First-principles data

Task: estimate the HSE06 result for LaPtZn (space group P63/mmc) (remark: without LO-TO splitting).
Answer: highest zone-center phonon frequency 189 cm-1

Task: estimate the PBEsol result for ZrTiB4 (space group P6/mmm, #191) (2 + 2 superlattice).
Answer: phonon-limited resistivity at 300 K 6.2 μΩ cm

Q: What does PET-OMat-S+D3(BJ) (machine-learned potential) give for BeHg3Se2Te2 (space group Pmm2, #25) (remark: without LO-TO splitting)?
A: The highest zone-center phonon frequency is 434 cm-1.

Task: estimate the PBEsol result for Rh4SiP (space group R-3m, #166).
Answer: formation energy -0.77 eV/atom

Task: estimate the r2SCAN result for Ba3SrHf2S8 (space group C2, #5).
Answer: formation energy -2.15 eV/atom

Task: estimate the r2SCAN result for Cd3SnSe4 (space group I-42m).
Answer: formation energy -0.58 eV/atom

Task: estimate the PBEsol result for CsLiI2 (space group P4/nmm) (remark: without LO-TO splitting).
Answer: highest zone-center phonon frequency 328 cm-1

Q: What does HSE06 give for AsNO (space group I212121, #24) (on the lattice of PNO)?
A: The computed band gap is 4.26 eV.

Q: What does HSE06 give for Cu2HgTiS4 (space group I-42m)?
A: The computed band gap is 1.28 eV.

Task: estimate the HISS result for PtPdNi4 (space group F-43m, #216) (remark: doubtful).
Answer: net magnetic moment 0.60 μB/atom

Q: What does r2SCAN give for scheelite-type scandium vanadate (remark: without LO-TO splitting)?
A: The highest zone-center phonon frequency is 839 cm-1.
Experimentally, ScVO4 (I41/a) has a highest zone-centre phonon of 826.1 cm⁻¹ (powder, Raman).

Q: What does r²SCAN+SOC give for GaGeBi (space group R-3m)?
A: The formation energy is 0.12 eV/atom.

Task: estimate the WC result for CsRb3Se2 (space group P-4m2, #115) (on the lattice of CsRb3S2).
Answer: computed band gap 1.92 eV

Q: What does SevenNet-0 (machine-learned potential) give for LaY4Cd (space group P4/mmm) (remark: without LO-TO splitting)?
A: The highest zone-center phonon frequency is 125 cm-1.

Task: estimate the r²SCAN+rVV10 result for B3N2Sb (space group R32).
Answer: mean electron effective mass 0.89 m_e

Q: What does LDA give for InAl5N4As2 (space group R3, #146) (+1.6% biaxial strain in the (0001) plane)?
A: The computed smallest direct gap is 1.561 eV.